Computed values

Formula & Space group & Case & Theory & Remark & Result & measured \\
\hline
MgMnO2 & C2/m & Mn-site Cr (Cr_Mn), 1 in 8 & r2SCAN & doubtful: the run may have ended in a false, metastable or unconverged electronic or spin state & total spin moment ms of the cell 3 μ_B & - \\
half-Heusler LiNZn & - & - & PET-MAD-S 1.6 (machine-learned potential) & - & formation enthalpy -0.43 eV/atom & formation enthalpy = -137 kJ/mol (powder, high-temperature oxide melt drop solution calorimetry) \\
HfN3Zr2 & Cm & neutral vacancy on the N sublattice (V_N) (site 1 of 6), 36-atom cell, from the pure elements & r2SCAN & - & energy of formation 3.69 eV & - \\
C2SiZr(10-10) surface & P6_3mc & 14.2 Å film & PBEsol & - & conduction band minimum below the vacuum level 3.00 eV & - \\
A15 Mo3Os & Pm-3n & Os-site Ru (Ru_Os), 1 in 8 & PBEsol & - & ΔE_sub 0.14 eV & - \\
Al2Ga2O8Si & C2/m & - & PBEsol & - & directional harmonic mean hole mass ⟨1/mh*⟩⁻¹ 3.422 m_e & - \\
B2 KCl & Pm-3m & O substituting for Cl, 1 in 16 & LDA & doubtful: differences from other cells or methods may come from unequal k-meshes, smearings or other settings & maximum atom-resolved spin moment 0.985 μ_B & - \\
rocksalt PbTe & Fm-3m & - & HSE06@PBE & - & calculated Eg (direct) 1.135 eV & smallest direct gap = 0.32 eV (rocksalt, 300 K) \\